Computed values

With PBEsol, we obtain for the (010) surface of TiGeSi (P21/c, #14) (thickness t = 9.8 Å) a workfunction of 4.05 eV. Calculations on the (11-20) surface of GeC5 (P3m1) (6.9 Å film) with SCAN yield a workfunction of 5.17 eV. Calculations on the (11-20) surface of TaNbP2 (P-6m2, #187) (thickness t = 6.6 Å) with PBEsol yield a workfunction of 4.19 eV. With LDA, we obtain for the (111) surface of Fe (Fm-3m) (11.8 Å film) (remark: doubtful) a workfunction of 5.13 eV. Experimentally, Fe (bcc, Im-3m) has a work function of 4.81 eV (single crystal, (111) face, photoemission). Calculations on the (0001) surface of hcp Rh (P63/mmc) (10.8 Å film) with LDA yield a workfunction of 5.50 eV. As measured, Rh (fcc, Fm-3m) has a work function of 4.98 eV (298 K). With RPBE, we obtain for the (110) surface of Mn2CdSi (P4/mmm, #123) (thickness t = 7.7 Å) a workfunction of 3.97 eV. With PBE, we obtain for the (10-10) surface of PtCrSb2 (P-3m1, #164) (thickness t = 7.1 Å) a workfunction of 4.65 eV. Calculations on the (100) surface of IrSnO4 (Cmmm, #65) (thickness t = 6.6 Å) with PBE yield a workfunction of 6.15 eV. Calculations on the (11-20) surface of TiTaC (P3m1, #156) (thickness t = 9.2 Å) with optB88-vdW yield a workfunction of 3.60 eV. With revPBE, we obtain for the Br_Se defect (next to 3 Bi) in a sheet of Bi3SbSe3Te3 (1 out of 6) (remark: doubtful) a workfunction of 4.25 eV. Calculations on the (100) surface of beta-tin-type indium antimonide (I-4m2, #119) (thickness t = 5.8 Å) with PBEsol yield a workfunction of 4.44 eV. In the lab, InSb (zinc blende, F-43m) shows a work function of 4.77 eV. With PW91, we obtain for the (110) surface of RuCuAl (F-43m, #216) (thickness t = 9.9 Å) a workfunction of 3.66 eV. Calculations on the (111) surface of δ-titanium hydride (Fm-3m, #225) (thickness t = 23.0 Å) with PBE yield a workfunction of 4.14 eV. Calculations on a two-dimensional structure of CuSnO2 (P4mm, #99) (2 layers thick) with LDA (remark: doubtful) yield a workfunction of 5.41 eV. Calculations on a two-dimensional structure of tantalum disulfide (TaS2) with PBE yield a workfunction of 5.90 eV. Calculations on the (111) surface of antifluorite diiridium phosphide (thickness t = 16.1 Å) with PBEsol yield a workfunction of 5.11 eV. Calculations on the (001) surface of Co2Ni2Cu (Immm, #71) (thickness t = 6.2 Å) with PBEsol yield a workfunction of 4.57 eV. Calculations on the (10-10) surface of CoNiSi4 (R-3m, #166) (thickness t = 6.5 Å) with PBEsol yield a workfunction of 4.90 eV. Calculations on a (100) surface slab of silica (SiO2) (~8 Å thick, outermost O replaced by Se) with r2SCAN (remark: doubtful) yield a workfunction of 3.45 eV. With r2SCAN, we obtain for a (110) film of Ra (about 11 Å thick) a workfunction of 2.31 eV. With PBE, we obtain for the (110) surface of NbRu2Ti (Fm-3m) (8.7 Å film) a workfunction of 4.45 eV. With PBE, we obtain for a two-dimensional structure of Td-tungsten ditelluride (1L) a workfunction of 4.25 eV. As measured, WTe2 (Pmn21) has a work function of 4.9 eV ((001) face, laser ARPES). Calculations on the (110) surface of W4Ag (I4/mmm) (4.6 Å film) with PBEsol yield a workfunction of 4.88 eV. With PBE, we obtain for the (10-10) surface of TiMoN2 (P-3m1, #164) (thickness t = 7.3 Å) a workfunction of 4.15 eV. Calculations on the (001) surface of CrB-type vanadium monoboride (thickness t = 5.9 Å) with r2SCAN yield a workfunction of 3.99 eV. With PBE, we obtain for the (100) surface of CoCu (C2/m, #12) (thickness t = 8.2 Å) a workfunction of 4.86 eV. With PBE, we obtain for the (010) surface of HfVSi4 (Amm2, #38) (thickness t = 7.1 Å) a workfunction of 4.54 eV. Calculations on the (001) surface of Cu2As (P4/nmm) (11.9 Å film) with PBE+D3(BJ) yield a workfunction of 4.67 eV. Calculations on the (110) surface of In (Im-3m) (7.9 Å film) with PBEsol yield a workfunction of 4.04 eV. Measurements on In (tetragonal, In type, I4/mmm) find a work function of 4.08 eV. With PBEsol, we obtain for a (010) surface slab of Th2SiGe (film thickness ~12 Å, plane indexed on the ordered lattice, Zr replacing the outermost Th atoms) a workfunction of 3.91 eV. With PBE, we obtain for the (110) surface of Pt3Cu (Pmmm) (9.0 Å film) a workfunction of 5.50 eV. Calculations on the (0001) surface of C40 chromium disilicide (thickness t = 6.3 Å) with optB86b-vdW yield a workfunction of 4.42 eV. Experimentally, CrSi2 (P6222) has a work function of 3.9 eV (approximate mid-value of reported values).